DFT results

## Bi2MgO6 in P321, #150
HSE06 results
calculated band gap: 0.54 eV
lab value: Bi2MgO6 (P42/mnm): optical gap = 1.8 eV (at an unstated temperature, on a degenerate n-type polycrystal)